We ran PET-OMat-S+D3(BJ) (machine-learned potential) on SnZnSe₂ (tin zinc selenide) [R3m, rhombohedral] (P = 1 GPa) and found that its lowest optical phonon frequency at Γ (imaginary shown as negative) is 37.77 cm⁻¹.

We ran PBEsol on Ga₅Sb₃Se₃ [Pmm2, orthorhombic] and found that its incompressibility is 34 GPa.

We ran BLYP on intermetallic NbPtCu [P6̄m2, hexagonal] and found that its heat of formation is -0.38 eV/atom.

We ran MS-B86bl on intermetallic ScZrRuPt [F4̄3m, cubic] and found that its DOS near EF (about ±0.2 eV) is 0.717 states/eV per atom and its mean Fermi velocity ⟨vF⟩ is 4.462 10⁵ m/s.

We ran LDA on InGaS₃ (indium gallium sulfide) [P6₃/mmc, hexagonal] and found that its heat of formation is -0.60 eV/atom.

We ran r²SCAN on intermetallic MoPt₃ [I4/mmm, tetragonal] and found that its DOS near EF (about ±0.2 eV) is 0.723 states/eV per atom and its mean Fermi velocity ⟨vF⟩ is 4.545 10⁵ m/s.

When K₂NaSbO₄ [I4̄, tetragonal] is calculated with r2SCAN+D3(BJ) (remark: doubtful), the hole effective mass (harmonic mean over directions) is 7.025 m₀.

We ran PBEsol on MgScAlHfN4 [P2/m] and found that its V/N is 10.3 Å3/atom.

We ran PBEsol on In₂AlBAs₄ [Amm2, orthorhombic] ((001) plane strained biaxially by +2.25%, remaining dimensions unchanged) and found that its strain energy per atom is 10.47 meV per atom and its average in-plane stress (tensile positive) is 3.126 GPa.

When intermetallic MoNiAl [Imma, orthorhombic] is calculated with r2SCAN+rVV10, the DOS near EF (about ±0.2 eV) is 0.530 states/eV per atom.

When MgPt₅As (magnesium platinum arsenide) [P4/mmm, tetragonal] is calculated with r²SCAN, the DOS near EF (about ±0.2 eV) is 0.398 states/eV per atom.

Experimentally, unstrained Li2O (Fm-3m) has a volume of 8.19 Å³/atom (diffraction). When Li2O [Pnma] (-1% uniaxial strain along [010]) is calculated with r2SCAN+D4, the V/N is 7.4 Å3/atom.

When ScGaAl₂N₄ (scandium gallium aluminum nitride) [P3m1, trigonal] (-1% uniaxial strain parallel to [0001]) is calculated with r²SCAN, the strain energy per atom is 1.020 meV per atom and the uniaxial stress σ (positive in tension) is -2.581 GPa.

We ran HSE06 on intermetallic Hf₃ZrRh₂ [P4/mmm, tetragonal] and found that its heat of formation is -0.68 eV/atom.

We ran r2SCAN+SOC on intermetallic Ba₂SrZn [Cmm2, orthorhombic] and found that its calculated band gap Eg is 0.00 eV.

Experimentally, unstrained Ta2O5 (phase not stated) has a static permittivity of 25 (298 K, approximate). When B-Ta2O5 [C2/c] (-1% biaxial strain in the (001) plane) is calculated with r²SCAN, the εs is 30.0.

We ran r²SCAN on Ti₄PAsBiSb [P2/m, monoclinic] ((001) plane strained biaxially by +3%, remaining dimensions unchanged) and found that its lowest optical phonon frequency at Γ (imaginary shown as negative) is 61.81 cm⁻¹.

When intermetallic Ta₂RuAl [Immm, orthorhombic] is calculated with PBEsol, the bulk resistivity at room temperature is 24.9 μΩ cm.

When EuMg6In2 [P4/mmm] is calculated with PBEsol, the V/N is 24.7 Å3/atom.

We ran r²SCAN on Ti₃GaC (titanium gallium carbide) [Pm3̄m, cubic] and found that its lattice constant a is 4.146 Å, its density ρ is 5.250 g/cc and its average nearest-neighbor distance ⟨dNN⟩ is 2.245 Å.

We ran HSE06 on SrCaAg2 [Fm-3m] and found that its DOS near EF (about ±0.2 eV) is 0.729 states/eV per atom, its mean Fermi velocity ⟨vF⟩ is 6.264 10⁵ m/s, its Hill shear modulus is 13.63 GPa, its modulus of elasticity (Hill average) is 35.47 GPa, its second-order elastic constant C11 is 48.17 GPa and its second-order elastic constant C12 is 20.52 GPa.

When CsK2I3 [P-3m1] is calculated with HSE06, the calculated band gap Eg is 4.84 eV.

We ran PBEsol on Mg3RhGa2 [Immm] (+1% uniaxial strain along [100]) and found that its DOS near EF (about ±0.2 eV) is 0.460 states/eV per atom, its strain energy per atom is 0.139 meV per atom and its uniaxial stress σ (positive in tension) is 0.301 GPa.

When AlB4N5 [I-4m2] (-2.25% biaxial strain in the (001) plane) is calculated with r²SCAN (remark: without LO-TO splitting), the highest Γ-point phonon frequency is 1253 cm⁻¹.

When Zr2Au3Ag [P4mm] is calculated with PBEsol, the second-order elastic constant C33 is 271.5 GPa, the second-order elastic constant C44 is 64.39 GPa, the directionally averaged bare plasma frequency is 2.025 eV, the bare in-plane plasma frequency ωp,ab is 2.174 eV, the Drude plasma frequency for light polarized along c is 1.688 eV and the ρ0λ averaged over transport directions is 33.73 10⁻¹⁶ Ω m².

We ran r²SCAN on Ag₂Cu₂TiS₄ (silver copper titanium sulfide) [I4̄2m, tetragonal] and found that its lowest optical phonon frequency at Γ (imaginary shown as negative) is 47.00 cm⁻¹.

As measured, unstrained MgTiO3 (R-3) has a band gap of 3.7 eV (298 K). We ran HISS on geikielite (MgTiO₃) ((112̄0) biaxial strain, ε = +2%) and found that its calculated smallest direct gap is 5.998 eV.

We ran LDA on In₂GeS [R3̄m, rhombohedral] and found that its lowest optical phonon frequency at Γ (imaginary shown as negative) is 86.02 cm⁻¹.

When MgPtSi (magnesium platinum silicide) [P4/nmm, tetragonal] is calculated with PET-OMAD-S (machine-learned potential) (remark: without LO-TO splitting), the highest Γ-point phonon frequency is 363 cm⁻¹.

We ran r²SCAN on La2Zr2O5Se2 [I4/mmm] (at 6 GPa) and found that its calculated smallest direct gap is 2.128 eV.

We ran AM05 on Sn₂Mg₂S₃Se [Pmm2, orthorhombic] (remark: doubtful: the gap is so narrow that the bands may be inverted) and found that its average electron effective mass is 0.47 m₀.

We ran PBEsol on ZrNb5C6 [P4/mmm] (remark: without LO-TO splitting) and found that its highest Γ-point phonon frequency is 635 cm⁻¹.